Calculated properties

Formula & Space group & Case & Functional & Remark & Result & experiment \\
\hline
KScHf$_{2}$O$_{6}$ & Pmm2, No. 25 & - & GGA-PBE & - & volume 14.5 Å³/atom & - \\
Fe4Co3Ni & Cmmm & -1.5% biaxial strain in the (001) plane & GGA-PBE & - & density of states within about 0.2 eV of the Fermi level 1.024 states/eV per atom; spin polarisation near the Fermi level -72.53 %; largest spin moment on one atom 2.663 μB & - \\
O3-NaCoO2 & R-3m & at 10 GPa & GGA-PBE & - & change in volume -6.134 % & - \\
Pb4SeTe3 & P4/mmm & - & DFT-LDA & doubtful: it includes the strain energy of another functional's geometry & formation energy -0.37 eV/atom & - \\
indium(II) sulfide (InS) & - & 2D slab, +1.5% in-plane biaxial strain & GGA-PBEsol & without LO-TO splitting & highest zone-center phonon frequency 281 cm-1 & - \\
LuBiSc$_{2}$O$_{6}$ & P4/mmm, No. 123 & same cell size and shape as LuBiAl$_{2}$O$_{6}$ & HSE & - & computed band gap 2.62 eV & - \\
Pd$_{4}$ZnPb & P$\bar{6}$m2, No. 187 & - & PET-OMat-S (machine-learned potential) & - & shear modulus (Hill average) 21.26 GPa; Young's modulus (Hill average) 60.36 GPa; elastic constant C11 175.5 GPa; elastic constant C12 141.0 GPa; elastic constant C13 74.40 GPa; elastic constant C33 203.2 GPa & - \\
Cd2Sn2S3Te & P3m1 & - & PET-OMat-S (machine-learned potential) & - & elastic constant C44 8.66 GPa & - \\
PbSiGe$_{2}$ & F$\bar{4}$3m, No. 216 & - & PET-OMAD-S (machine-learned potential) & - & volume 26.1 Å³/atom & - \\
Y3InN4 & R-3m & -0.8% uniaxial strain along [0001] & GGA-PBEsol & - & energy relative to the unstrained cell 0.843 meV/atom; uniaxial stress, positive in tension -2.253 GPa & - \\
gallium monoselenide (GaSe) & - & 2D slab, -2% in-plane biaxial strain & r²SCAN & - & energy relative to the unstrained cell 7.932 meV/atom; mean in-plane stress, positive in tension -2.207 N/m & - \\
V3PdZn8 & P4/mmm & - & MACE-MPA-0 (machine-learned potential) & not the ground state & elastic constant C44 86.13 GPa & - \\
monoclinic cobalt monogermanide & - & +1.6% equibiaxial strain in (001) & GGA-PBE & - & density of states within about 0.2 eV of the Fermi level 0.569 states/eV per atom & - \\
Fe3GeS4O & P-6m2 & on the lattice of V3GeS4O & GGA-PBE & - & computed band gap 0.00 eV & - \\
Mg$_{2}$Zn$_{2}$STe$_{3}$ & Pm, No. 6 & (001) in-plane biaxial strain of +1.6%, no out-of-plane cell relaxation & PBE+D3(BJ) & - & mean electron effective mass 0.12 m_e & - \\
PbCdSe$_{2}$ & R$\bar{3}$m, No. 166 & - & DFT-LDA & - & formation energy -0.49 eV/atom & - \\
Mo$_{4}$SSe$_{7}$ & Pm, No. 6 & -1% strain applied along the [100] axis & r2SCAN+D3(BJ) & doubtful & mean electron effective mass 0.58 m_e & - \\
Fe$_{2}$Co$_{2}$PtNi & P4mm, No. 99 & +2.4% equibiaxial strain in (001) & GGA-PBE & - & volume 12.3 Å³/atom & - \\
HfGeO4 & P2/c & - & rSCAN & doubtful & hole mass (harmonic mean over directions) 1.737 m_e & - \\
MgZnO2 & P3m1 & - & r²SCAN & - & static dielectric constant 7.2 & - \\
TaNb$_{2}$V$_{2}$N$_{5}$ & R3m, No. 160 & - & GGA-PBE & - & volume 10.0 Å³/atom & - \\
Ni$_{2}$GeSi & P2$_{1}$/m, No. 11 & +2% strain along [010], no Poisson relaxation & SevenNet-0 (machine-learned potential) & - & energy relative to the unstrained cell 2.724 meV/atom; uniaxial stress, positive in tension 3.337 GPa & - \\
SnSi$_{3}$O$_{8}$ & R3m, No. 160 & - & DFT-LDA & doubtful: it includes the strain energy of another functional's geometry & formation energy -2.48 eV/atom & - \\
Pd$_{3}$Bi$_{2}$Se$_{2}$ & C2/m, No. 12 & +2% equibiaxial strain in (100) & GGA-PBE & - & lattice constant a 11.91 Å; lattice constant b 8.740 Å; lattice constant c 8.707 Å; density 9.204 g/cm³; mean distance to the nearest neighbour 2.602 Å; shortest distance from Se to its first shell of neighbours 2.482 Å & Pd3Bi2Se2 (monoclinic parkerite-type, C2/m): a = 11.74, b = 8.434, c = 8.416 Å (single crystal, 296 K, single-crystal XRD, on the paper's own axes) \\